We ran DFT-LDA on cubic NiSi2 in Fm-3m (under biaxial strain of -1.2% in the (001) plane) and found that its volume is 12.8 A^3/atom. Experimentally, unstrained NiSi2 (Fm-3m) has a volume of 13.17 Å³/atom (diffraction).